First-principles data

* HfZrZn2 (No. 225), (110) facet: DFT-r2SCAN work function Φ 4.22 eV
* Chevrel-phase Mo3Se4: DFT-PBEsol shear modulus of elasticity 20 GPa, tensile modulus 52 GPa
* TlScTe2 (R-3m): DFT-r2SCAN density 6.57 g/cm³, energy relative to competing phases -51 meV/atom, cohesive energy of the solid 3.75 eV/atom
* Mg4Te3S (No. 31): r²SCAN+rVV10 formation enthalpy -1.17 eV/atom
* Nb2RuB2 (No. 128), cobalt in an interstitial position: DFT-r2SCAN (remark: with the framework broken) binding energy of a single interstitial Co atom -4.67 eV
* barium manganate(V) (Ba3Mn2O8) (No. 166), pH: 7: a Pourbaix diagram (r²SCAN, with tabulated energies of ions and oxides) Pourbaix decomposition energy at pH 7 and 1.23 V 0.22 eV/atom, fraction of atoms, not counting oxygen and hydrogen, that pass into solution or the gas phase at pH 7 and a potential of 1.23 V 55 %, volume of oxygen-bearing solid decomposition products relative to the original volume at 1.23 V and pH 7 0.3
* Sm2O2Te (No. 139): r²SCAN+rVV10 formation enthalpy -3.27 eV/atom
* LiC5O4NH8 (No. 1): r²SCAN+D4 calculated bandgap 5.52 eV
* Ag2InGaS4 (No. 82): DFT-r2SCAN cell volume per atom 23.0 Å3/atom
* BiInTe (No. 164): r²SCAN+rVV10 cell volume per atom 36.4 Å3/atom
* lithium thioindate (LiInS2) (No. 33): r²SCAN+rVV10 formation enthalpy -1.12 eV/atom
* Nb3Si (No. 82): DFT-r2SCAN bulk modulus 185 GPa
* chalcopyrite silver gallium telluride: an optimally tuned hybrid (PBE-based) tuned fraction of short-range exact exchange 30.3 %, mean-square spread of the Wannier orbital chosen for optimal tuning 3.14 Å²
* trigonal V6C5: DFT-r2SCAN bulk modulus 251 GPa
* Ir2B (P63/mmc), dilute Cu solute: DFT-r2SCAN Cu solution enthalpy 0.26 eV, heat of solution of copper at its solubility limit 0.30 eV, misfit volume of Cu -1.9 Å3, heat of solution at saturation minus that from the element 0.04 eV
* ZrMoO4 (No. 141): DFT-r2SCAN cell volume per atom 10.5 Å3/atom